| formula | symmetry | case | method | remark | result | expt. |
|---|---|---|---|---|---|---|
| Zn7STe6 | R-3m | - | SevenNet-0 (machine-learned potential) | - | formation energy from the elements -0.23 eV atom⁻¹ | - |
| YMn2Cd | R3m | - | AM05 | doubtful: a missing or small moment may come from starting with too little spin, or none | magnetic moment 0.00 μB per atom | - |
| Ni2In3 | P-3m1 | -1% biaxial strain in the (11-20) plane | PBEsol | - | softest optical mode frequency at q = 0 (negative if unstable) 111.7 cm-1 | - |
| NbW2CN2 | Imm2 | - | LDA | - | near-Fermi-level density of states (DOS, window half-width ≈ 0.4 eV) 0.357 states/eV per atom | - |
| Ba2Se3 | I41md | - | r²SCAN | - | formation energy from the elements -1.88 eV atom⁻¹ | - |
| CuSn2Sb | R-3m | on the lattice of AuSn2Sb | PBEsol | - | intrinsic resistivity at 300 K 25.9 micro-ohm cm | - |
| VCaO2 | R-3m | - | r²SCAN | not the ground state | mean atomic volume 11.6 Å³/atom | - |
| SnZrSc | I4mm | - | OFR2 | doubtful: it relaxed to a cell whose proportions differ from the given one's by over 8% | near-Fermi-level density of states (DOS, window half-width ≈ 0.2 eV) 1.330 states/eV per atom; average band velocity magnitude at EF 2.499 10⁵ m/s | - |
| germanium(II) bromide | P212121 | - | HISS | - | calculated E_gap 2.56 eV | - |
| IrV | Pm-3m | - | TM | - | near-Fermi-level density of states (DOS, window half-width ≈ 0.2 eV) 1.191 states/eV per atom; average band velocity magnitude at EF 3.576 10⁵ m/s; spin polarization around the Fermi energy 58.08 %; largest atomic spin magnetic moment 1.232 μB | - |
| B1 indium mononitride | - | [110], [001] shear strain component = +6.75% | HSE06 | without LO-TO splitting | highest Γ-point phonon frequency 279 cm-1 | InN (F-43m): highest zone-centre phonon = 457 cm⁻¹ (film, Raman scattering) |
| Fe2Sr2OS2H2 | I4/mmm | - | r²SCAN | - | crystal density 4.270 g cm⁻³; mean nearest-neighbour (NN) spacing 2.341 Å; cell parameter a 4.013 Å; lattice parameter c 17.82 Å; average distance from the H site to its 4 nearest neighbors 2.455 Å | - |